First-principles data

compound & space group & system & method & remark & result & measured \\
\hline
beta-UCdO$_{4}$ & - & +2.4% axial strain in the [001] direction & r²SCAN & - & lattice constant a 6.826 Å; lattice constant b 6.965 Å; lattice constant c 3.611 Å; density 8.017 g/cm³; mean distance to the nearest neighbour 2.069 Å; shortest distance from U to its first shell of neighbours 1.930 Å & UCdO4 (Cmmm): a = 6.849 Å (X-ray powder diffraction, on the paper's own axes) \\
orthorhombic CdPb$_{2}$ZnO$_{4}$ & Imm2 & at 5 GPa & r²SCAN & - & hole mass (harmonic mean over directions) 0.909 m_e & - \\
monoclinic ZrNi$_{3}$Ge$_{2}$Si$_{2}$ & Pm & - & MS0 & - & density of states within about 0.2 eV of the Fermi level 0.372 states/eV per atom & - \\
triclinic C$_{20}$H$_{8}$I$_{2}$Mn$_{2}$O$_{8}$S$_{2}$ & P$\bar{1}$ & - & LDA & doubtful & hole mass (harmonic mean over directions) 3.982 m_e & - \\
orthorhombic NbMoCu$_{3}$Al$_{3}$ & Pmm2 & -2.4% axial strain in the [001] direction & r²SCAN & - & lattice constant a 3.839 Å; lattice constant b 3.932 Å; lattice constant c 7.484 Å; density 6.769 g/cm³; mean distance to the nearest neighbour 2.620 Å; shortest distance from Al to its first shell of neighbours 2.570 Å & - \\
trigonal Nb$_{2}$Sn$_{2}$S$_{7}$Se & P3m1 & - & LDA & - & density of states within about 0.4 eV of the Fermi level 0.343 states/eV per atom & - \\
FrK2AgAu2P2 & C2/m & - & r2SCAN0 & - & onset of strong absorption (10 per μm) 2.909 eV; reflectance at 589 nm 22.60 %; refractive index at 589 nm 2.812; extinction coefficient at 589 nm 0.000; refractive index at 193 nm 1.326; extinction coefficient at 193 nm 1.680 & - \\
Hf6GaAs2 & P3 & - & MACE-MPA-0 (machine-learned potential) & - & formation energy -0.65 eV/atom & - \\